Th2Sb2AsS (P4mm) by DFT-r2SCAN => electron-phonon resistivity at 300 K 15.5 μΩ·cm
delta′-dititanium nitride (I4_1/amd) by DFT-r2SCAN => electron-phonon resistivity at 300 K 38.1 μΩ·cm
IrTe2 (iridium ditelluride) (P-3m1) by DFT-r2SCAN => electron-phonon resistivity at 300 K 45.5 μΩ·cm [expt.: IrTe2 (C2/m): resistivity = 120 μΩ cm (polycrystal, 300 K, PPMS resistivity)]
tin antimonide Sn4Sb3 (C2/m) by DFT-r2SCAN => electron-phonon resistivity at 300 K 22.2 μΩ·cm
intermetallic LiCu (R-3m) by DFT-PBEsol => electron-phonon resistivity at 300 K 6.3 μΩ·cm
calcium copper nitride CaCuN (P4/mmm) by DFT-PBEsol => electron-phonon resistivity at 300 K 60.4 μΩ·cm
intermetallic Sc2Os (I4/mmm) by DFT-r2SCAN => electron-phonon resistivity at 300 K 19.4 μΩ·cm
lanthanum nickel ruthenium boride LaNi2RuB2 (Cccm) by DFT-PBEsol => electron-phonon resistivity at 300 K 26.6 μΩ·cm
Hf2InC MAX phase (P63/mmc) by DFT-r2SCAN => electron-phonon resistivity at 300 K 12.6 μΩ·cm [expt.: resistivity = 20 μΩ cm (polycrystal, 295 K)]
intermetallic Ca2Pd2Cu (Immm) by DFT-r2SCAN => electron-phonon resistivity at 300 K 7.8 μΩ·cm
intermetallic ThGa2 (P6/mmm) by DFT-PBEsol => electron-phonon resistivity at 300 K 17.8 μΩ·cm
lanthanum iridium iodide La2IrI (R-3m) by DFT-r2SCAN => electron-phonon resistivity at 300 K 77.5 μΩ·cm